Within HSEsol, La2ScAlO6 (Fm-3m) is found to have a calculated direct band gap of 4.416 eV.

Within DFT-PBE, orthorhombic ordered SnS0.25Se0.375Te0.375 (Pmm2, no. 25) (remark: doubtful: the gap is so narrow that the bands may be crossed or inverted) is found to have a calculated direct band gap of 0.248 eV.

Within HSEsol, trigonal ScBiIn2O6 (P-3m1, no. 164) is found to have a calculated direct band gap of 3.292 eV.

Within PBE0@PBE, CdZn3S3Se (Cm) (+0.8% biaxial strain in the (001) plane) is found to have a calculated direct band gap of 3.178 eV.

Within HSE06@PBE, monoclinic ordered CdS0.5Se0.5 (Pm, no. 6) is found to have a calculated direct band gap of 1.621 eV.

Within DFT-PBE, monoclinic Pb7S6Se (C2/m, no. 12) (+2% uniaxial strain along [001]) is found to have a calculated direct band gap of 0.492 eV.

hexagonal CsTaS3 (P6_3mc, no. 186) (+1% biaxial strain in the (0001) plane) was studied in HSE06@PBE, where its calculated direct band gap equals 1.320 eV.

tetragonal InHF2 (P4/mmm, no. 123) (-1.6% biaxial strain in the (001) plane) was studied in DFT-PBE, where its calculated direct band gap equals 2.510 eV.

Within HSEsol, tetragonal PbTiO3 (P4mm) (-0.8% uniaxial strain along [110]) is found to have a calculated direct band gap of 3.696 eV.

defect chalcopyrite zinc gallium sulfide (-1% biaxial strain in the (001) plane) was studied in HSE06@PBE, where its calculated direct band gap equals 3.494 eV.

monoclinic YSc4InN6 (Cm, no. 8) was studied in DFT (LDA), where its calculated direct band gap equals 0.486 eV.

Within PBE0, monoclinic ordered Ge0.5Si0.5O2 (C2, no. 5) is found to have a calculated direct band gap of 6.693 eV.

tetragonal zirconium(IV) silicate (P-4m2, no. 115) (on the lattice of ZrTiO4) was studied in DFT-PBE, where its calculated direct band gap equals 1.064 eV.

orthorhombic ordered Mg0.25Zn0.75S (Pmm2, no. 25) (+3% biaxial strain in the (001) plane) was studied in WC, where its calculated direct band gap equals 1.880 eV. As measured, Mg0.25Zn0.75S (alloy, P63mc) has a band gap of 3.95 eV (film, 300 K, optical transmission).

Within DFT-HSE06, PbSrTi2O6 (P4mm) (on the lattice of BaSrTi2O6) is found to have a calculated direct band gap of 3.898 eV.

Within HSE06@PBE, ferroelectric LiTaO3 (R3c) (+1.6% uniaxial strain along [0001]) is found to have a calculated direct band gap of 5.679 eV. As measured, unstrained LiTaO3 (R3c) has a smallest direct gap of 4.9 eV (298 K).